Calculated properties

Task: estimate the HSE06 hybrid DFT result for a 2D sheet of brucite-type H2CoO2 (number of layers: 1).
Answer: maximum site-projected spin moment 2.722 μB

Task: estimate the DFT (PBE) result for the neutral In vacancy in a sheet of InBiSe3 (20-atom simulation cell).
Answer: maximum site-projected spin moment 0.236 μB

Q: What does HSEsol give for MnPSe3 (manganese phosphorus triselenide) (space group R-3) (remark: not the ground state)?
A: The maximum site-projected spin moment is 4.438 μB.
Experiment gives it an ordered moment of 3.6 μB (for Mn, 1.5 K, neutron powder diffraction).

Q: What does DFT-LDA give for a neutral Mg vacancy (site 1 of 2) in Mg2CdHgTe4 (space group Pm) (32-atom cell)?
A: The maximum site-projected spin moment is 0.001 μB.

Task: estimate the DFT (PBEsol) result for Ge2NbTiO8 (space group C222).
Answer: maximum site-projected spin moment 0.236 μB

Task: estimate the optB88-vdW result for a 2D sheet of Bi2MnTe4 (space group R-3m) (number of layers: 1).
Answer: maximum site-projected spin moment 4.423 μB

Q: What does HSE06 hybrid DFT give for a 2D sheet of FeBr3 (ferric bromide) (space group R-3) (2L)?
A: The maximum site-projected spin moment is 4.006 μB.

Q: What does HSE06 hybrid DFT give for a F-on-B substitution (site 2 of 2) in Cr2ThB6 (space group Immm) (16.7% F doping) (remark: doubtful: differences from other cells or methods may come from unequal k-meshes, smearings or other settings)?
A: The maximum site-projected spin moment is 1.831 μB.

Q: What does r2SCAN meta-GGA give for spinel cobalt chromite (space group Fd-3m) (remark: doubtful: the run may have ended in a false, metastable or unconverged electronic or spin state)?
A: The maximum site-projected spin moment is 2.894 μB.

Task: estimate the DFT (PBEsol) result for O3-type sodium chromium disulfide (space group R-3m).
Answer: maximum site-projected spin moment 2.682 μB
As measured, it has an ordered moment of 3 μB (O3-type layered, rhombohedral, for Cr, quoted experimental value).

Q: What does DFT (PBE) give for a Mo-on-Mn substitution in CsCl-type MnV (25% Mo doping) (remark: doubtful)?
A: The maximum site-projected spin moment is 0.718 μB.

Task: estimate the DFT (PBE) result for CrNaSe2(11-20) (space group R-3m) (7.6 Å thick film).
Answer: maximum site-projected spin moment 2.876 μB

Task: estimate the DFT (PBE) result for the (11-20) surface of La2FeAlO6 (space group R-3) (5.5 Å film) (remark: not the ground state).
Answer: maximum site-projected spin moment 3.523 μB

Task: estimate the DFT (PBEsol) result for Al12Ga4SiN15 (space group R3m).
Answer: maximum site-projected spin moment 0.195 μB

Task: estimate the DFT (PBE) result for MnHgO3 (space group Pm-3m).
Answer: maximum site-projected spin moment 2.632 μB

Q: What does r2SCAN meta-GGA give for Cu2SiO4 (space group I41/amd)?
A: The maximum site-projected spin moment is 0.675 μB.

Q: What does DFT (PBE) give for a vanadium-on-Sn substitution (next to 6 Se) in a sheet of Sn2Se3S (1 out of 12)?
A: The maximum site-projected spin moment is 1.018 μB.

Task: estimate the DFT (PBE) result for TiFeLiO4 (space group C2).
Answer: maximum site-projected spin moment 3.694 μB

Task: estimate the DFT-LDA result for MnCl2 (manganese chloride) (space group C2/m).
Answer: maximum site-projected spin moment 4.357 μB

Q: What does AM05 give for GaAlV2O6 (space group R3)?
A: The maximum site-projected spin moment is 1.811 μB.

Q: What does DFT (PBE) give for FeCrO3 (space group R-3)?
A: The maximum site-projected spin moment is 3.506 μB.

Q: What does r2SCAN meta-GGA give for a 2D sheet of CrAgP2Se6 (space group C2) (2L)?
A: The maximum site-projected spin moment is 3.081 μB.

Task: estimate the r2SCAN+D4 result for neutral Al on the As site (site 2 of 2) in Al4SbAs3 (space group P-42m) (64-atom supercell at +1.5% (001) epitaxial strain).
Answer: maximum site-projected spin moment 0.250 μB

Task: estimate the DFT (PBE) result for the (100) surface of CuCrF4 (space group Cmmm) (10.1 Å film).
Answer: maximum site-projected spin moment 2.826 μB